Formula; Space group; System; Functional; Remark; Result; expt.
Y2O3 (0 1 0) surface; Pbcn, #60; 11.6 Å thick layer; DFT-PBE; -; electron affinity 2.51 eV; Y2O3 (Ia-3): electron affinity 1.84 eV
ZnCd4HgS6; Pm, #6; -; MACE-MPA-0+D3(BJ) (machine-learned potential); -; "shear modulus (Hill average) 15.05 GPa; Young's modulus (Hill average) 41.62 GPa; highest zone-centre vibration of the computed cell 305.0 cm⁻¹; energy of mixing from Cd5HgS6 and Zn5HgS6 in the Pm structure 6.346 meV/atom; Poisson's ratio (Hill average) 0.383; longitudinal speed of sound in a polycrystal 3.918 km/s"; -
CoNiAs2; Pnnm; (001) surface, 5.4 Å film; DFT-PBEsol; -; density of states within about 0.4 eV of the Fermi level 0.822 states/eV per atom; -
AsPS3; P21/c; sheet, 4 layers; DFT (LDA); -; calculated smallest direct gap 1.926 eV; -
InP; -; (110)-oriented slab, slab thickness of about 8 Å; DFT-PBE; -; ionization energy 5.23 eV; -
LuNbSe4; P-6m2, #187; Ta_Nb, (0001)-oriented, in-plane biaxial strain of -1%, 1 of 4 sites doped; DFT-PBE; doubtful: it includes the strain energy of another functional's geometry; substitution energy 0.23 eV; -
KTlBr2 (11-20) surface; P-3m1, #164; 9.0 Å thick layer; DFT-PBE; doubtful: it includes the strain energy of another functional's geometry; surface energy 0.20 J/m2; -
AgCu2Sn (0 1 0) surface; P21/m, #11; 4.5 Å thick layer; DFT-PBE; -; work function 4.41 eV; -
MgCdSSe (11-20) surface; R3m, #160; 4.2 Å thick layer; DFT-HSE06; -; ionization energy 6.86 eV; -
Ga2AlAs2Sb; Imm2; (010) surface, 6.2 Å film; DFT-PBEsol; -; calculated band gap 0.00 eV; -
SnGeSi14; Cm; neutral Si vacancy (site 10 of 10), 32-atom cell, from the pure elements; WC; doubtful: it includes the strain energy of another functional's geometry; formation energy 1.80 eV; -
CaPbMo2O8; I-4; neutral Ca-on-Mo antisite (site 2 of 2), 24-atom cell, from the pure elements; r2SCAN+rVV10; doubtful: it includes the strain energy of another functional's geometry; formation energy 4.55 eV; -
Pt3PdBi7Sb; R3, #146; -; MACE-MPA-0 (machine-learned potential); -; bulk modulus 80 GPa; -
GeSb2Se4; -; As substituting for Se (next to 3 Sb) in a sheet, under +2.4% of biaxial strain in its plane, 25% As; rev-vdW-DF2; -; "lattice constant a 4.083 Å; height between the outermost atoms 10.21 Å; mean distance from the doped site to its 3 nearest neighbours 2.753 Å; change in area per atom 0.000 %"; -
BaZnF4; Cmc21, #36; -; PET-MAD-S 1.6 (machine-learned potential); -; volume 14.8 Å³/atom; volume 14.81 Å³/atom (100 K, diffraction)
ε-TaN; P-62m, #189; -; revPBE; doubtful: it includes the strain energy of another functional's geometry; formation energy -1.04 eV/atom; TaN (phase not stated): formation enthalpy -1.261 eV/atom (298 K)